Simulation summary

[GGA-PBEsol] cubic IrNi7 (Fm-3m): V/N = 10.9 Å³ per atom
[GFN1-xTB (tight binding)] AgCu8 (I4/mmm): V/N = 14.6 Å³ per atom
[LDA] PtGe (P63/mmc): V/N = 16.5 Å³ per atom; vs experiment: PtGe (Pnma): volume = 16.08 Å³/atom (diffraction)
[PET-OMAD-S (machine-learned potential)] tetragonal Rb2SrCdAs2 (P-4m2): V/N = 32.4 Å³ per atom
[PET-OMat-S (machine-learned potential)] tetragonal HfPd2NiGe2 (P-4m2): V/N = 16.5 Å³ per atom
[GGA-PBEsol] TiTaIrCo5 (Pmm2): V/N = 11.8 Å³ per atom
[PET-OMat-S (machine-learned potential)] γ′-trinickel aluminide (Pm-3m), -1.6% [111] uniaxial strain: V/N = 11.1 Å³ per atom
[GGA-PBEsol] tetragonal BaCoRhP2 (I-4m2): V/N = 18.1 Å³ per atom
[r²SCAN] monoclinic MgIn2Se2Te2 (C2): V/N = 32.6 Å³ per atom
[vdW-DF2] SrClI (C2/m): V/N = 38.9 Å³ per atom
[PET-MAD-S 1.6 (machine-learned potential)] tetragonal SrAl2S4 (strontium thioaluminate) (I422): V/N = 23.6 Å³ per atom
[r²SCAN] cubic Zr4Pt7Ge6 (Im-3m): V/N = 16.9 Å³ per atom
[GGA-PBEsol] orthorhombic NiAu2 (Cmmm): V/N = 14.8 Å³ per atom
[revTPSS] tetragonal SnTe3 (P4/mmm): V/N = 31.8 Å³ per atom
[r²SCAN] tetragonal ZnAl2HfN4 (I-42m): V/N = 11.9 Å³ per atom
[SevenNet-l3i5 (machine-learned potential)] Mo3GeSi5 (I4mm): V/N = 14.0 Å³ per atom
[LDA] Mn2RuAuSb2 (P-4m2), +1% uniaxial strain along [110]: V/N = 19.0 Å³ per atom
[SCAN+rVV10] orthorhombic IrC4N2H4Br2 (Cmmm): V/N = 12.1 Å³ per atom
[SevenNet-l3i5 (machine-learned potential)] MnP-type rhodium monogermanide: V/N = 15.6 Å³ per atom; vs experiment: volume = 15.01 Å³/atom (diffraction)
[GGA-PBEsol] tetragonal Nb7Mo (P4/mmm), (110) in-plane biaxial strain of +1.5%: V/N = 17.3 Å³ per atom
[rev-vdW-DF2] monoclinic RuO4 (ruthenium tetraoxide) (C2/c), under 1 GPa pressure: V/N = 14.3 Å³ per atom
[LDA] rhombohedral InF3 (indium trifluoride) (R-3c): V/N = 13.5 Å³ per atom; vs experiment: volume = 15.19 Å³/atom (diffraction)
[r²SCAN0] tetragonal Li2HgSiSe4 (I-42m): V/N = 23.6 Å³ per atom
[SevenNet-0 (machine-learned potential)] tetragonal Sc2MnAg (P4/mmm): V/N = 18.9 Å³ per atom
[rVV10] triclinic C14H14N4S4 (P-1): V/N = 10.9 Å³ per atom
[GGA-PBEsol] trigonal Ba3CaRu2Se9 (P-3m1): V/N = 26.0 Å³ per atom
[r²SCAN] rhombohedral BaSrRhGe (R3m), (0001) in-plane biaxial strain of -3%: V/N = 33.5 Å³ per atom
[MS1] hexagonal Ni3Sb (P6_3/mmc), under 15 GPa pressure: V/N = 11.6 Å³ per atom; vs experiment: Ni3Sb (Pmmn) at ambient pressure: volume = 13.02 Å³/atom (diffraction)
[GGA-PBEsol] orthorhombic Sc2MnNi3 (Cmmm), -0.8% [001] uniaxial strain: V/N = 13.9 Å³ per atom
[EAM (force field)] Fe3Pt2Pd3 (P-4m2), +1.5% biaxial strain in the (001) plane: V/N = 13.5 Å³ per atom
[GGA-PBEsol] trigonal CaGeF6 (P-31c): V/N = 14.1 Å³ per atom
[GGA-PBEsol] orthorhombic Ni3Co3Ga2 (Pmmm): V/N = 11.0 Å³ per atom